First-principles data

When the (10-2) surface of Ca4Cd3ZnHf8O24 in Pm is calculated with r²SCAN, the specific surface energy is 1.39 J m⁻².
When the tetragonal LaCo<sub>2</sub>P<sub>4</sub>(211) surface in I4/mmm (no spin) is calculated with PBEsol, the specific surface energy is 1.15 J m⁻².
When monoclinic Cu<sub>2</sub>Nb<sub>2</sub>Se<sub>3</sub>S in P2<sub>1</sub>/c is calculated with r2SCAN+rVV10, the crystal density is 6.73 g/cc, the energy above the lowest-energy combination of other phases is 40 meV/atom and the E<sub>coh</sub> per atom is 4.90 eV/atom.
When trigonal HfTa<sub>2</sub>N<sub>3</sub> in P3<sub>1</sub>12 is calculated with r²SCAN, the formation energy is -1.28 eV/atom.
We ran r²SCAN on the (111) surface of Mo2N in Cmcm and found that its specific surface energy is 2.92 J m⁻².
When triclinic Cs<sub>3</sub>Li<sub>2</sub>CuTe<sub>3</sub> in P-1 is calculated with r2SCAN+rVV10, the G is 10 GPa and the elastic modulus is 26 GPa.
When orthorhombic TaNiB in Cmcm is calculated with r²SCAN, the G is 165 GPa and the elastic modulus is 412 GPa.
We ran r²SCAN on the orthorhombic Na<sub>3</sub>PtAg<sub>2</sub>Sn<sub>3</sub>(111) surface in Cmc2<sub>1</sub> and found that its specific surface energy is 0.52 J m⁻².
We ran r²SCAN on the trigonal CdSb<sub>2</sub>O<sub>6</sub>(0001) surface in P312 and found that its specific surface energy is 1.11 J m⁻².
We ran the study of a defect (r2SCAN, against HSE06's band edges, with one trapped carrier's self-interaction removed) on Sb<sub>Te</sub> in β-TeO<sub>3</sub> and found that its formation energy of the defect with the Fermi level at mid-gap, under growth conditions that favour it is 1.46 eV.
When the orthorhombic MnFe<sub>2</sub>Sn<sub>3</sub>(110) surface in Cmmm is calculated with r²SCAN, the work function Φ is 4.33 eV.
When the (10-1) surface of Mg2MnTiN4 in P2/m is calculated with PBEsol, the specific surface energy is 1.21 J m⁻².
We ran DD-RSH-CAM with spin-orbit coupling on triclinic Rb<sub>3</sub>NbTeS<sub>3</sub> in P1 and found that its calculated E<sub>gap</sub> is 3.43 eV.
When orthorhombic Pr<sub>2</sub>Co<sub>3</sub>Ge<sub>5</sub> in Ibam is calculated with r²SCAN (remark: 4f moments left out; the magnetic order is undecided), the highest magnetic moment on any atom is 1.13 μB, the μ_0M_s is 0.06 T, the abs(P(E<sub>F</sub>)) is 11 % and the energetic preference for ferromagnetism over the lowest-lying alternative ordering is 0.0 meV per magnetic atom. In the lab, it shows a saturation moment per atom of 0.366 μB (single crystal, along c, 1.8 K, magnetization up to 7 T).
When rhombohedral BaMg(CO<sub>3</sub>)<sub>2</sub> in R-3m is calculated with r²SCAN, the cell volume per atom is 12.1 Å³ per atom. In the lab, BaMg(CO3)2 (R-3m) shows a volume of 12.21 Å³/atom (diffraction).
When CoScO3 in Pnma is calculated with HSE06, the calculated E<sub>gap</sub> is 3.37 eV.
When Nb8O in Fmmm is calculated with r²SCAN, the G is 50 GPa and the elastic modulus is 137 GPa.
We ran r²SCAN on the tetragonal Sc<sub>2</sub>Pt<sub>2</sub>SnSb(113) surface in P-4m2 and found that its work function Φ is 4.10 eV.
When Sb2O3 in R-3c is calculated with r²SCAN, the crystal density is 4.33 g/cc, the energy above the lowest-energy combination of other phases is 98 meV/atom and the E<sub>coh</sub> per atom is 4.03 eV/atom. Experiment gives Sb2O3 (phase not stated) a cohesive energy of 4.0547 eV per atom (0 K). Experiment gives Sb2O3 (valentinite, Pccn) a density of 5.72 g/cm³.
When trigonal AgVTeO<sub>6</sub> in P-31c is calculated with r²SCAN, the bulk modulus B<sub>0</sub> is 86 GPa.
We ran r²SCAN on trigonal Ta<sub>2</sub>Ag<sub>2</sub>Al<sub>2</sub>C in P-3m1 and found that its net magnetization is 0.00 Bohr magnetons per atom.
When hexagonal MoSeS in P-6m2 (temperature: 300, doping: 20) is calculated with r²SCAN, the complexity factor (n-type, 10²⁰ carriers/cm³, 300 K) is 2.3, the n-type PF_best/PF_worst at room temperature and the optimal doping for the best axis is 1000, the p-type Fermi surface complexity factor N<sub>v</sub>*K* at 10²⁰ cm⁻³ and 300 K is 1.5 and the p-type PF_best/PF_worst at room temperature and the optimal doping for the best axis is 3.2.
We ran r²SCAN on Mn2Sb in F-43m and found that its highest magnetic moment on any atom is 4.09 μB, its μ_0M_s is 0.19 T and its abs(P(E<sub>F</sub>)) is 75 %. Measurements on Mn2Sb (P4/nmm) find an ordered moment of 3.87 μB (single crystal, for Mn, single-crystal neutron diffraction extrapolated to 0 K) and a saturation magnetisation of 0.29 T (293 K).
When monoclinic CuPSe<sub>2</sub> in P2<sub>1</sub>/c is calculated with the study of doping limits (r2SCAN+rVV10, against HSE06's band edges), the p-type doping limit above the VBM is -1.18 eV and the n-type doping limit below the conduction band minimum is 0.38 eV.
We ran r²SCAN on hexagonal LaPt<sub>4</sub>Hg in P6<sub>3</sub>mc and found that its net magnetization is 0.00 Bohr magnetons per atom.
When C54 NbSi<sub>2</sub> is calculated with r²SCAN, the formation energy is -0.51 eV/atom. Experiment gives NbSi2 (P6222) a formation enthalpy of -32.1 kcal/mol (298 K).
We ran PBEsol on the orthorhombic HfPd<sub>2</sub>Ag<sub>2</sub>(151) surface in Cmcm and found that its work function Φ is 4.59 eV.
We ran r2SCAN+rVV10 on orthorhombic RbGaC<sub>9</sub>Te<sub>2</sub> in Pmna and found that its net magnetization is 0.00 Bohr magnetons per atom.
We ran HSE06 on PdMo2O8 in Pnnm and found that its calculated E<sub>gap</sub> is 3.28 eV.
We ran HSE06 on MgNi2Ga2 in P-3m1 and found that its formation energy is -0.36 eV/atom.
When the tetragonal IrPt<sub>3</sub>Si<sub>2</sub>(101) surface in I-42d is calculated with r²SCAN, the work function Φ is 4.97 eV.
We ran HSE06 on orthorhombic Sr<sub>15</sub>Ti<sub>16</sub>SnO<sub>48</sub> in Fmm2 (no spin) and found that its crystal density is 5.16 g/cc.